Simulation summary

rVV10 gives a (100) slab of PtTe5 (space group P2/m) (5.1 Å film) a theoretical electronic band gap of 0.00 eV. DFT (r2SCAN) predicts that a (100) slab of PrCu2Si2 (space group I4/mmm) (4.0 Å film) has a theoretical electronic band gap of 0.00 eV. Experiment gives bulk PrCu2Si2 (I4/mmm) a band gap of 0 eV (a metal, no gap). hybrid DFT (HSE06) gives a (101) slab of Mo4Rh5Zn (space group P4/mmm) (5.4 Å film) a theoretical electronic band gap of 0.00 eV. hybrid DFT (HSE06) gives a (11-20) slab of YScCSe (space group P6_3mc) (9.0 Å film) a theoretical electronic band gap of 0.97 eV. hybrid DFT (HSE06) predicts that KInGe2O6 (space group C2/c) has a theoretical electronic band gap of 4.36 eV. hybrid DFT (HSE06) gives a (001) slab of ThPt2 (space group I4/mmm) (21.5 Å film) a theoretical electronic band gap of 0.00 eV. As measured, bulk ThPt2 (I4/mmm) has a band gap of 0 eV (metallic, no gap). HSE03 gives a (010) slab of YScFe2CGe2 (space group Cm) (7.7 Å film) a theoretical electronic band gap of 0.00 eV. hybrid DFT (HSE06) gives a (100) slab of MgAg2GeO4 (space group I-4) (5.0 Å film) a theoretical electronic band gap of 2.55 eV. HSE12s predicts that a (110) slab of Sc5Co4Sn (space group P4/mmm) (4.3 Å film) has a theoretical electronic band gap of 0.00 eV. r2SCAN+D3(BJ) gives a (001) slab of Au6Sn2Bi (space group C2/c) (14.0 Å film) a theoretical electronic band gap of 0.00 eV. hybrid DFT (HSE06) gives a (010) slab of NbPtSi (space group Pnma) (7.6 Å film) a theoretical electronic band gap of 0.00 eV. LAK gives a (010) slab of ordered Sn0.25Si0.25Ge0.5 (space group Pmc2_1) (14.2 Å film, hydrogen-capped) a theoretical electronic band gap of 0.77 eV. hybrid DFT (HSE06) predicts that a slab cut parallel to the (100) plane of IrCu (about 11 Å thick ({111} on the underlying cubic axes), with Al for the outermost Cu) has a theoretical electronic band gap of 0.00 eV. DFT (PBEsol) gives a (100) slab of KCuFCl2 (space group I4/mcm) (10.5 Å film) a theoretical electronic band gap of 0.00 eV. hybrid DFT (HSE06) predicts that LaY3Bi2AsTe (space group C2/m) has a theoretical electronic band gap of 0.00 eV. hybrid DFT (HSE06) predicts that the (010) surface of TiAu2Zn2 (space group Cmcm) (8.6 Å film) has a theoretical electronic band gap of 0.00 eV. B3PW91 predicts that ZnAlGaSe4 (space group Imma) has a theoretical electronic band gap of 1.80 eV. HISS gives the (100) surface of Cs2SnBrI3 (space group Immm) (8.6 Å film) a theoretical electronic band gap of 2.03 eV. r2SCAN+D3(BJ) gives a freestanding sheet of HfZrS2Te2 (space group C2/m) (1 layer) a theoretical electronic band gap of 0.00 eV. WC predicts that a (11-20) slab of Y5N (space group R-3m) (3.5 Å film) has a theoretical electronic band gap of 0.00 eV. revTPSS gives a (110) slab of silicon (space group P2_1/m) (9.7 Å film, hydrogen-capped) a theoretical electronic band gap of 1.12 eV. Measurements on bulk Si (cubic, Fd-3m) find a band gap of 1.11 eV. DFT (PBEsol) predicts that a (010) slab of ordered Pt3Ge1.5Si0.5 (space group Amm2) (3.5 Å film) has a theoretical electronic band gap of 0.23 eV. HISS predicts that Mg4Sc5Al (space group P4/mmm) has a theoretical electronic band gap of 0.00 eV. HSEsol+SOC gives the (010) surface of LuYO4 (space group Cm) (5.4 Å film) a theoretical electronic band gap of 3.50 eV. hybrid DFT (HSE06) predicts that In2Ga6AsP3Sb4 (space group Fmm2) has a theoretical electronic band gap of 0.66 eV. HISS gives a (010) slab of YO2 (space group C2/m) (7.4 Å film) a theoretical electronic band gap of 4.64 eV. HSE03 gives CaAg2GeSi (space group I4mm) a theoretical electronic band gap of 0.00 eV. DFT (r2SCAN) gives Ti6SnPb (space group F4_132) a theoretical electronic band gap of 0.00 eV. DFT (PBEsol) gives a (100) slab of MoCr4 (space group I4/m) (6.5 Å film) a theoretical electronic band gap of 0.00 eV. HSEsol gives Ca3Pt4Ga2 (space group C2/m) a theoretical electronic band gap of 0.00 eV. HSEsol+SOC gives Sr2Cu3Al6 (space group P-62m) a theoretical electronic band gap of 0.00 eV. DFT (PBEsol) gives CaLaIrCu (space group Amm2) a theoretical electronic band gap of 0.00 eV.